In the lab, KBiS2 (alloy, Fm-3m) shows a band gap of 1.23 eV (diffuse reflectance). According to HSE06@PBE, β-potassium bismuth disulfide has a calculated smallest direct gap of 2.452 eV.
At the HSE06 level, a 3R-LaCuO₂(11-20) slab (5.7-Å-thick slab) shows a calculated smallest direct gap of 3.049 eV.
At the HSE06@PBE level, a two-dimensional structure of SnPtS₄ (space group P2/m) (layer number N = 1) shows a calculated smallest direct gap of 2.596 eV.
At the HSE06@PBE level, the (0001) surface of β-Ge3N4 (space group P63/m) (7.8 Å film) shows a calculated smallest direct gap of 1.862 eV.